We ran rSCAN on NaLiMg2V2O8 (space group Amm2, no. 38) (remark: doubtful) and found that its effective mass of electrons is 4.34 m_e. When a neutral vacancy on the La sublattice in Ba2LaNbO6 (space group C2/m, no. 12) (40-atom supercell) is calculated with r2SCAN+D3(BJ)-ATM, the net spin magnetic moment per cell is 3 μB and the largest on-site spin moment is 0.597 μB. When the (11-20) surface of hcp Pt (space group P63/mmc) (8.3 Å film) is calculated with GGA-PBE, the average nearest-neighbor distance is 2.633 Å, the extent of the slab's atomic coordinates along the surface normal is 6.591 Å and the shortest nearest-neighbor distance is 2.620 Å. We ran GGA-PBEsol on the (010) face of In4N3Cl3 (space group Cm, no. 8) (d_slab = 7.6 Å) and found that its surface energy per unit area is 0.3 J m⁻². When the (11-20) face of Ge2SiC (space group P3m1, no. 156) (d_slab = 3.5 Å) is calculated with PET-OMat-S (machine-learned potential), the surface energy per unit area is 0.4 J m⁻². We ran GGA-PBEsol on LiAgCl2 (space group Pmmn, no. 59) and found that its density is 4.154 g cm⁻³, its average nearest-neighbor distance is 2.568 Å, its lattice parameter a is 3.707 Å, its b-axis length is 5.266 Å, its cell length c is 7.606 Å and its avg. distance from Li to its 6 NNs is 2.586 Å. When α-Sr2VO4 (space group I4/mmm, no. 139) is calculated with r²SCAN, the average DOS within approximately ±0.2 eV of the Fermi level is 0.280 states/eV per atom, the degree of spin polarisation around EF is 96.92 % and the largest on-site spin moment is 0.794 μB. We ran rVV10 on SiGeO4 (space group P1, no. 1) (remark: doubtful: it includes the strain energy of another functional's geometry) and found that its ΔHf is -2.1 eV per atom. When the (100) face of β-gallium sesquioxide (space group C2/m, no. 12) (d_slab = 17.9 Å) is calculated with GGA-PBEsol, the ionization energy is 7.1 eV. We ran GGA-PBE on a P-on-C substitution in Y3C2I (space group P-3m1, no. 164) (substituted fraction x = 1/8) and found that its substitution energy E_sub is -2.1 eV. We ran GGA-PBEsol on Cd4SO3 (space group P-43m, no. 215) and found that its ΔHf is -0.9 eV per atom. When a 2D form of BiSbSe3 (space group R3m, no. 160) (number of layers: 1) is calculated with LDA, the E_vac − E_CBM is 5.2 eV. We ran HSE06@PBE on a 2D form of InGa5Se4S2 (space group Cm, no. 8) (number of layers: 1) (remark: doubtful) and found that its E_vac − E_CBM is 3.6 eV. When BaLa2Cl8 (space group C2/m, no. 12) is calculated with PET-OMat-S (machine-learned potential), the ΔHf is -2.6 eV per atom. We ran r²SCAN on Nb4CN4 (space group I4/m, no. 87) and found that its average DOS within approximately ±0.4 eV of the Fermi level is 0.201 states/eV per atom. We ran HSE on the (11-20) face of alpha-alane (aluminum trihydride) (d_slab = 6.6 Å) and found that its E_vac − E_CBM is 3.6 eV. In experiments on Ni2TlS2 (I4/mmm), a = 3.79, c = 12.77 Å (ThCr2Si2-type tetragonal, 300 K, powder XRD). We ran r²SCAN on Ni2TlS2 (space group I4/mmm) and found that its lattice parameter a is 3.769 Å and its cell length c is 12.80 Å. We ran PBE+D3(BJ) on Hg substituting for Ga (next to 1 Ga and 3 Se) in Ga2SeS (space group P-6m2) (1 in 16) and found that its lattice parameter a is 3.712 Å, its cell length c is 15.61 Å, its avg. dopant–NN distance (4 neighbors) is 2.629 Å and its relative change in volume per atom is 0.181 %. When the (11-20) face of Al2CS (space group P3m1, no. 156) (d_slab = 3.5 Å) is calculated with GGA-PBE, the surface energy per unit area is 0.9 J m⁻². We ran GGA-PBEsol on Ga2Al2GeO8 (space group C2/m, no. 12) and found that its calculated maximum bandgap in the neighbourhood of the Fermi energy is 2.634 eV and its calculated energy separation between the highest filled and lowest empty states is 2.634 eV. When a neutral vacancy on the Se sublattice in a sheet of GaSe (gallium monoselenide) (36-atom supercell) is calculated with PBE+D3, the ionization energy is 5.3 eV. When CaH2GeO4 (space group I-42d) is calculated with r²SCAN, the ΔHf is -2.0 eV per atom. When a neutral H interstitial in Sn4GeSi7 (space group Pm) (24-atom cell) is calculated with GGA-PBEsol, the calculated energy separation between the highest filled and lowest empty states is 0.000 eV. When Sc2AlGaO6 (space group R3, no. 146) is calculated with GGA-PBEsol, the effective mass of electrons is 0.70 m_e. We ran optB88-vdW on the (010) face of NiAl2 (space group P21/m, no. 11) (d_slab = 5.6 Å) (remark: doubtful: it includes the strain energy of another functional's geometry) and found that its surface energy per unit area is 1.2 J m⁻². We ran r2SCAN+D3(BJ)-ATM+SOC on a Ga-on-Zn substitution in Y2PtZn (space group P4/mmm, no. 123) (Ga doping level: 10%) and found that its average DOS within approximately ±0.4 eV of the Fermi level is 0.532 states/eV per atom. We ran PBE+D3(BJ) on Zr2TiSnN4Cl4 (space group Fmm2, no. 42) and found that its cell volume per atom is 19 Å³/atom. We ran r²SCAN on a Bi-on-Te substitution (next to 4 Cd) in MgCdZnTe3 (space group P3m1, no. 156) (substituted fraction x = 1/18) (remark: doubtful: the moment doesn't fit the electron count, so bands are partly filled on this k-mesh) and found that its net spin magnetic moment per cell is 0.556 μB and its largest on-site spin moment is 0.108 μB. We ran GGA-PBEsol on the (100) face of PdNi5 (space group C2/m, no. 12) (d_slab = 15.1 Å) and found that its average DOS within approximately ±0.2 eV of the Fermi level is 1.709 states/eV per atom, its degree of spin polarisation around EF is -78.78 % and its largest on-site spin moment is 0.815 μB. When YSc2N3 (space group P-3m1) is calculated with PET-OMat-S (machine-learned potential), the c44 is 131.9 GPa. We ran rigid-ion Morse (force field) on Ba4ZrTiSn2O12 (space group I4/mmm, no. 139) and found that its Hill shear modulus is 91.86 GPa, its E_Hill is 231.6 GPa, its ω_max(Γ) of the simulation cell is 825.8 cm-1 and its mixing enthalpy with respect to P4/mmm Ba2TiSnO6 and P4/mmm Ba2ZrSnO6 is -4.483 meV per atom. When a (110) film of CoSi2 (about 9 Å thick, with Mo for the outermost Si) is calculated with optB88-vdW, the magnetic moment is 0.0 μ_B/atom.